[rev-vdW-DF2] ordered GaSe0.25S0.75 (C2/m), ordered, space group C2/m, 50% unlike pairs: mean atomic volume = 22.7 A^3/atom
[PET-OMat-S (machine-learned potential)] manganese diphosphide (P6/mmm) (remark: not the ground state): mean atomic volume = 13.8 A^3/atom
[DFT-LDA] CrPSe3 (C2/m): mean atomic volume = 20.7 A^3/atom
[DFT (PBEsol)] Al3Ru7 (C2/m), pressurized to 2 GPa: mean atomic volume = 13.3 A^3/atom
[r2SCAN meta-GGA] Ga3Cu (Cmmm) (remark: doubtful: it relaxed to a cell whose proportions differ from the given one's by over 8%): mean atomic volume = 15.8 A^3/atom
[MACE-MPA-0 (machine-learned potential)] monoclinic barium bismuthate (C2/m): mean atomic volume = 17.2 A^3/atom; vs observed: volume = 16.42 Å³/atom (diffraction)
[vdW-DF2] AgPdHf (I4mm): mean atomic volume = 19.4 A^3/atom
[HSE06+D3] ordered Zr0.5Ti0.5SeS (P2/m), +1.5% (100) biaxial strain: mean atomic volume = 23.3 A^3/atom
[r2SCAN meta-GGA] Cd3SbBr3 (Pm-3m), -2.4% (111) biaxial strain: mean atomic volume = 27.9 A^3/atom
[PET-OMat-S (machine-learned potential)] Ce2NOCl (P3m1), ordered, space group P3m1, 100% unlike pairs: mean atomic volume = 19.7 A^3/atom
[PET-OMAD-S (machine-learned potential)] Sn2Pb5Se7 (Immm), ordered, space group Immm, 48% unlike pairs: mean atomic volume = 27.8 A^3/atom
[r2SCAN meta-GGA] NiPdRh4 (Amm2): mean atomic volume = 13.8 A^3/atom
[SevenNet-0+D3(BJ) (machine-learned potential)] ordered Hf0.25Zr0.75Se3 (Cm), under uniaxial strain of -1.5% in the [010] direction: mean atomic volume = 22.2 A^3/atom
[DFT (PBEsol)] AuPt6Cr (P4/mmm), spin-polarized, FM: mean atomic volume = 14.9 A^3/atom
[r2SCAN meta-GGA] Pt3O8 (R-3), +2% (0001) biaxial strain: mean atomic volume = 11.0 A^3/atom
[DFT (PBEsol)] Pb4SnSe2Te3 (I4mm): mean atomic volume = 31.0 A^3/atom